Calculated properties

We ran PET-OMat-S (machine-learned potential) on intermetallic TiNb5 (C2/m) and found that its Voigt–Reuss–Hill shear modulus is 19.54 GPa, its Young's modulus (Voigt–Reuss–Hill average) is 56.26 GPa, its polycrystalline Poisson's ratio ν (Hill average) is 0.440, its aggregate compressional wave velocity V_P is 4.810 km s⁻¹, its transverse acoustic velocity v_T in polycrystalline form is 1.580 km s⁻¹ and its Debye temperature from elastic constants is 203.8 K.
When NaAgS (Cmme) is calculated with LDA, the Voigt–Reuss–Hill shear modulus is 6.08 GPa, the Young's modulus (Voigt–Reuss–Hill average) is 17.22 GPa, the polycrystalline Poisson's ratio ν (Hill average) is 0.417, the aggregate compressional wave velocity V_P is 3.265 km s⁻¹ and the transverse acoustic velocity v_T in polycrystalline form is 1.232 km s⁻¹.
When intermetallic Ti4NiCu (P4/mmm) is calculated with PET-OMat-S (machine-learned potential), the Voigt–Reuss–Hill shear modulus is 53.08 GPa, the Young's modulus (Voigt–Reuss–Hill average) is 139.8 GPa, the single-crystal elastic constant C11 is 199.6 GPa, the single-crystal elastic constant C12 is 74.78 GPa, the single-crystal elastic constant C13 is 112.3 GPa and the single-crystal elastic constant C33 is 150.1 GPa.
We ran HSEsol on the strontium scandium ruthenium oxide Sr2ScRuO6 (Fm-3m) (remark: not the ground state) and found that its Voigt–Reuss–Hill shear modulus is 104.6 GPa, its Young's modulus (Voigt–Reuss–Hill average) is 263.2 GPa, its single-crystal elastic constant C11 is 362.2 GPa, its single-crystal elastic constant C12 is 91.40 GPa, its single-crystal elastic constant C44 is 87.91 GPa and its maximum atom-resolved spin moment is 1.795 Bohr magnetons. Experiment gives Sr2ScRuO6 (P21/c) an ordered moment of 1.97 μB (for Ru, 3 K, neutron powder diffraction).